Calculated properties

Task: estimate the PET-OMat-S (machine-learned potential) result for Co3Fe2Mn (space group #123).
Answer: V/N 11.0 Å3/atom

Experimentally, AlNi (Pm-3m) has a volume of 11.96 Å³/atom (diffraction).
Task: estimate the PET-MAD-S 1.6 (machine-learned potential) result for CsCl-type AlNi.
Answer: V/N 11.7 Å3/atom